Computed values

SrPdAuAs2, (100) film, about 9 Å thick (on the ordered crystal's own axes), with Cu for the outermost Au
functional: HSE06
calculated E$_{g}$: 0.0 eV

Mg4SnTe5 (space group Imm2)
functional: HSE06
calculated E$_{g}$: 1.7 eV

Ge$_{5}$S$_{2}$Se$_{2}$Te (space group No. 8), (010) slab, 3.9 Å thick
functional: HISS+SOC
calculated E$_{g}$: 1.7 eV

Hf$_{3}$VS$_{4}$Se$_{4}$ (space group No. 6)
functional: HSE06+D3(BJ)
calculated E$_{g}$: 0.0 eV

ZrVSe4 (space group P21), (001) surface, 13.1 Å film
functional: HSEsol
calculated E$_{g}$: 0.0 eV

Sr$_{2}$PtCd$_{3}$Al$_{4}$ (space group No. 115)
functional: HSE06
calculated E$_{g}$: 0.0 eV

TaVPd2 (space group P4mm)
functional: PBEsol
calculated E$_{g}$: 0.0 eV

Sr$_{2}$CdSb$_{2}$ (space group No. 36), (010) slab, 8.8 Å thick
functional: HSE06
calculated E$_{g}$: 1.1 eV

Y$_{3}$Pd (space group No. 62), (100) slab, 3.5 Å thick
functional: HSE06
calculated E$_{g}$: 0.0 eV
measured: bulk Y3Pd (Pnma): band gap = 0 eV (metallic, no gap)

InRhO$_{3}$ perovskite
functional: HSE03
calculated E$_{g}$: 2.0 eV

Zr$_{3}$O$_{2}$ (space group No. 167), (10$\bar{1}$1) slab, 9.2 Å thick
functional: PBEsol
calculated E$_{g}$: 0.0 eV

Nb$_{4}$BC$_{7}$ (space group No. 187)
functional: HISS
calculated E$_{g}$: 0.0 eV